Task: estimate the HSE06@PBE result for ordered Hf<sub>0.5</sub>Zr<sub>0.5</sub>GeO<sub>4</sub> (I-4, no. 82).
Answer: calculated width of the largest electronic gap close to E<sub>F</sub> 6.152 eV and calculated energy separation between the highest filled and lowest empty states 6.152 eV

Task: estimate the DFT-PBE result for β-germanium(IV) nitride (P6<sub>3</sub>/m, no. 176).
Answer: calculated width of the largest electronic gap close to E<sub>F</sub> 1.864 eV and calculated energy separation between the highest filled and lowest empty states 1.864 eV

Q: What does DFT-r2SCAN give for a neutral O vacancy in ZnAl2O4 spinel (Fd-3m) (28-atom cell)?
A: The calculated width of the largest electronic gap close to E<sub>F</sub> is 3.092 eV and the calculated energy separation between the highest filled and lowest empty states is 3.092 eV.

Task: estimate the DFT-PBEsol result for a substitutional zinc impurity at the gallium site (Zn<sub>Ga</sub>) in AlGaInP<sub>3</sub> (C222<sub>1</sub>, no. 20) (site fraction 1/4).
Answer: calculated width of the largest electronic gap close to E<sub>F</sub> 1.411 eV and calculated energy separation between the highest filled and lowest empty states 0.000 eV

Task: estimate the HSE03 result for Nb substituting for Zr in ZrO2 (P42/nmc) (1 in 8).
Answer: calculated width of the largest electronic gap close to E<sub>F</sub> 3.307 eV, calculated energy separation between the highest filled and lowest empty states 1.195 eV, net μ<sub>spin</sub> per cell 1 μ_B and max. atomic spin moment m<sub>s</sub> 0.846 μ_B
Measurements on undoped ZrO2 (tetragonal, P42/nmc) find a band gap of 5.8 eV.

Task: estimate the rVV10 result for neutral sulfur on the selenium site (S<sub>Se</sub>) (next to 2 Ge and 1 Sn) in ordered Sn<sub>0.5</sub>Ge<sub>0.5</sub>S<sub>0.5</sub>Se<sub>0.5</sub> (Pm, no. 6) (32-atom simulation cell).
Answer: calculated width of the largest electronic gap close to E<sub>F</sub> 0.733 eV and calculated energy separation between the highest filled and lowest empty states 0.733 eV

Task: estimate the DFT-PBEsol result for Zn incorporated on the B sublattice in orthorhombic rubidium fluoroborate (Cmcm, no. 63) (1 in 6).
Answer: calculated width of the largest electronic gap close to E<sub>F</sub> 6.032 eV and calculated energy separation between the highest filled and lowest empty states 0.619 eV

Task: estimate the HSE06@PBE result for neutral aluminum on the gallium site (Al<sub>Ga</sub>) in ordered In<sub>0.5</sub>Ga<sub>0.25</sub>Al<sub>0.25</sub>N (P3m1, no. 156) (32-atom simulation cell).
Answer: calculated width of the largest electronic gap close to E<sub>F</sub> 1.659 eV and calculated energy separation between the highest filled and lowest empty states 1.659 eV

Q: What does PBE+D3 give for ordered Sn<sub>0.5</sub>Ge<sub>0.5</sub>Si<sub>2</sub>N<sub>4</sub> (Pm, no. 6)?
A: The calculated width of the largest electronic gap close to E<sub>F</sub> is 2.635 eV and the calculated energy separation between the highest filled and lowest empty states is 2.635 eV.

Q: What does revPBE give for a substitutional gallium impurity at the silicon site (Ga<sub>Si</sub>) (site 2 of 4) in silicon dioxide (SiO<sub>2</sub>) (P1, no. 1) (site fraction 1/8)?
A: The calculated width of the largest electronic gap close to E<sub>F</sub> is 5.436 eV and the calculated energy separation between the highest filled and lowest empty states is 0.000 eV.
In experiments on undoped SiO2 (amorphous, fused silica), the band gap is 9.0 eV (298 K).

Task: estimate the B3LYP result for a substitutional zinc impurity at the manganese site (Zn<sub>Mn</sub>) in MnSc<sub>2</sub>Se<sub>4</sub> (I4<sub>1</sub>/amd, no. 141) (site fraction 1/4).
Answer: calculated width of the largest electronic gap close to E<sub>F</sub> 1.755 eV, calculated energy separation between the highest filled and lowest empty states 1.755 eV, net μ<sub>spin</sub> per cell 15 μ_B and max. atomic spin moment m<sub>s</sub> 4.406 μ_B

Task: estimate the DFT-PBEsol result for Cl substituting for S (site 2 of 7) in Zn8S7Se (P3m1) (4.76% Cl).
Answer: calculated width of the largest electronic gap close to E<sub>F</sub> 1.298 eV and calculated energy separation between the highest filled and lowest empty states 0.000 eV

Q: What does HSE06@PBE give for molybdenum sulfide selenide (MoSeS) (P-3m1, no. 164)?
A: The calculated width of the largest electronic gap close to E<sub>F</sub> is 1.086 eV and the calculated energy separation between the highest filled and lowest empty states is 1.086 eV.
Experiment gives MoSeS (P3m1) a band gap of 1.96 eV (film, 1 layer, 13 K, scanning tunnelling spectroscopy).

Task: estimate the DFT-PBE result for a substitutional bismuth impurity at the titanium site (Bi<sub>Ti</sub>) in SnTiSr<sub>2</sub>O<sub>6</sub> (I4/m, no. 87) (site fraction 1/4).
Answer: calculated width of the largest electronic gap close to E<sub>F</sub> 1.479 eV and calculated energy separation between the highest filled and lowest empty states 0.067 eV

Task: estimate the PBE+D3(BJ) result for Sn<sub>3</sub>S<sub>4</sub>Se<sub>2</sub> (P-3m1, no. 164).
Answer: calculated width of the largest electronic gap close to E<sub>F</sub> 0.768 eV and calculated energy separation between the highest filled and lowest empty states 0.768 eV

Q: What does LAK give for As substituting for O (site 1 of 2) in BaZrO3 (I4/mcm) (1 in 18) (remark: doubtful)?
A: The calculated width of the largest electronic gap close to E<sub>F</sub> is 1.001 eV.
When undoped BaZrO3 (perovskite, Pm-3m) is measured, the band gap is 5.0 eV (powder, optical spectroscopy).

Task: estimate the DFT-r2SCAN result for ordered Cd<sub>0.75</sub>Zn<sub>0.25</sub>S<sub>0.5</sub>Se<sub>0.5</sub> (Pm, no. 6).
Answer: calculated width of the largest electronic gap close to E<sub>F</sub> 1.221 eV and calculated energy separation between the highest filled and lowest empty states 1.221 eV

Task: estimate the HSE06@PBE result for ordered Mg<sub>0.2</sub>Zn<sub>0.8</sub>O (R3m, no. 160).
Answer: calculated width of the largest electronic gap close to E<sub>F</sub> 2.657 eV and calculated energy separation between the highest filled and lowest empty states 2.657 eV
As measured, Mg0.2Zn0.8O (wurtzite, P63mc) has a band gap of 3.58 eV (film, 300 K, UV-Vis transmittance and reflectance).

Q: What does HSE06@PBE give for a neutral F interstitial in α-LiAlO2 (R-3m) (under -0.75% of biaxial strain in the (0001) plane ({111} on the underlying cubic axes), 28-atom cell)?
A: The calculated width of the largest electronic gap close to E<sub>F</sub> is 4.878 eV, the calculated energy separation between the highest filled and lowest empty states is 3.372 eV, the net μ<sub>spin</sub> per cell is 1 μ_B and the max. atomic spin moment m<sub>s</sub> is 0.320 μ_B.

Task: estimate the DFT-PBE result for a neutral nitrogen vacancy (V<sub>N</sub>) (next to 1 In, 3 Sc and 2 Y) in InSc<sub>2</sub>YN<sub>4</sub> (I-4m2, no. 119) (32-atom simulation cell) (remark: doubtful).
Answer: calculated width of the largest electronic gap close to E<sub>F</sub> 0.440 eV

Q: What does PBEsol0 give for Sb substituting for Si in β-Si3N4 (P63/m) (1 in 12)?
A: The calculated width of the largest electronic gap close to E<sub>F</sub> is 2.771 eV and the calculated energy separation between the highest filled and lowest empty states is 0.000 eV.
Experimentally, undoped Si3N4 (amorphous) has a band gap of 5.0 eV (stoichiometric).

Task: estimate the DFT-PBE result for ordered Hf<sub>0.75</sub>Zr<sub>0.25</sub>O<sub>2</sub> (P-4m2, no. 115).
Answer: calculated width of the largest electronic gap close to E<sub>F</sub> 4.359 eV and calculated energy separation between the highest filled and lowest empty states 4.359 eV

Task: estimate the PBE+D4 result for a neutral sulfur vacancy (V<sub>S</sub>) in ordered In<sub>0.25</sub>Ga<sub>0.75</sub>Se<sub>0.75</sub>S<sub>0.25</sub> (P3m1, no. 156) (biaxial ε<sub>∥</sub> = +2%, (0001) plane in the ordered lattice's basis, cell size 32 atoms).
Answer: calculated width of the largest electronic gap close to E<sub>F</sub> 0.453 eV and calculated energy separation between the highest filled and lowest empty states 0.209 eV

Task: estimate the DFT-PBEsol result for a substitutional copper impurity at the manganese site (Cu<sub>Mn</sub>) in rutile manganese difluoride (site fraction 1/8).
Answer: calculated width of the largest electronic gap close to E<sub>F</sub> 1.759 eV and calculated energy separation between the highest filled and lowest empty states 0.000 eV
Experimentally, undoped MnF2 (rutile, P42/mnm) has a band gap of 9.0 eV.